Compound, Space group, System, Theory, Remark, Result, experiment
corundum-type diindium trioxide, -, biaxially strained by -2% in the (0001) plane, GGA-PBE, -, calculated energy gap 1.35 eV, "unstrained In2O3 (corundum type, R-3c): band gap 3.0 eV (approximate)"
anhydrite II (anhydrous calcium sulfate), -, "(010)-plane biaxial strain: -4.5%, cell clamped out of plane", PET-MAD-S 1.6 (machine-learned potential), -, "E_strain 31.39 meV/atom; average in-plane normal stress (+ tensile, − compressive) -9.950 GPa", -
MoSO6, Pmn21, -, rev-vdW-DF2, -, mean atomic volume 13.7 A^3/atom, MoSO6 (C2/c): volume 14.02 Å³/atom (diffraction)
ZrHf4N5, I4/mmm, biaxially strained by +1% in the (001) plane, r²SCAN, -, mean atomic volume 11.8 A^3/atom, -
ReMo3S8, Imm2, under 1 GPa pressure, GGA-PBE, -, DOS within ~0.4 eV of EF 0.240 states/eV per atom, -
Pb2Cs2Cl3IBr2, Pmm2, -, GGA-PBE, -, directional harmonic mean hole mass ⟨1/mh*⟩⁻¹ 0.183 m0, -
WNbS3Se, P3m1, "(0001)-plane biaxial strain: +2%, cell clamped out of plane", GFN1-xTB (tight binding), -, calculated energy gap 0.00 eV, -
rock-salt tungsten monocarbide, -, biaxially strained by -1.5% in the (110) plane, GGA-PBE, -, mean atomic volume 10.2 A^3/atom, unstrained WC (P-6m2): volume 10.32 Å³/atom (diffraction)
GaBNP, Pmn21, -, r²SCAN, -, enthalpy of formation -0.51 eV per atom, -
SnMgO2, P4mm, -, PBE+D3(BJ), -, unit-cell parameter a 3.865 Å; c-axis lattice parameter 4.577 Å; density 4.251 g/cc; mean distance to the closest neighbouring atom 2.055 Å; shortest O–X distance (X in the first shell) 2.001 Å; longest O–neighbour distance in the first coordination sphere 2.220 Å, -
columbium carbide, P63/mmc, -, PW91+SOC, -, DOS within ~0.2 eV of EF 0.452 states/eV per atom, -
CuAl, P4/mmm, -0.75% uniaxial deformation along [110], PET-OMat-S (machine-learned potential), without LO-TO splitting, highest Γ-point phonon frequency 258 cm^-1, -
lead zirconate titanate 50/50, I4mm, -, r2SCAN+rVV10, without LO-TO splitting, highest Γ-point phonon frequency 819 cm^-1, -
GeSi3O8, Cmmm, -, GGA-PBEsol, -, unit-cell parameter a 5.987 Å; lattice parameter b 6.033 Å; c-axis lattice parameter 5.474 Å; density 4.785 g/cc; mean distance to the closest neighbouring atom 1.783 Å; shortest Si–X distance (X in the first shell) 1.765 Å, -
FeNiAg2F7, Imma, -, PBE+U, -, unit-cell parameter a 7.529 Å; lattice parameter b 10.51 Å; c-axis lattice parameter 7.691 Å, "a = 7.345, b = 10.345, c = 7.692 Å (powder, on the paper's own axes)"
TiZrHfN3, P3m1, using the HfZrVN3 cell parameters, SCAN, -, calculated energy gap 0.00 eV, -
TiZr2HfSi4, Pmm2, under 12 GPa pressure, PET-MAD-S 1.6 (machine-learned potential), -, mean atomic volume 15.5 A^3/atom, -
MgNi4S6, R-3, -, GGA-PBEsol, -, mean atomic volume 14.2 A^3/atom, -
β-quartz silicon(IV) oxide, -, -, GGA-PBE, -, mean atomic volume 14.0 A^3/atom, volume 13.23 Å³/atom (diffraction)
Mg2SSe, P4/mmm, -, GW (G0W0@PBE), -, calculated direct band gap 3.596 eV, -
Ti8N5, P-4m2, biaxially strained by +1.5% in the (100) plane, PET-MAD-S 1.6 (machine-learned potential), -, mean atomic volume 11.8 A^3/atom, -
AlGa2PAs2, P3m1, -, GGA-PBE, -, mean atomic volume 22.7 A^3/atom, -
Ga3SeS2, C2/m, biaxially strained by +1.6% in the (010) plane, HSE06@PBE, -, calculated energy gap 2.00 eV, -
wurtzite MgS, P63mc, -, vdW-DF-cx, without LO-TO splitting, highest Γ-point phonon frequency 337 cm^-1, MgS (Fm-3m): highest zone-centre phonon 240 cm⁻¹ (infrared spectroscopy)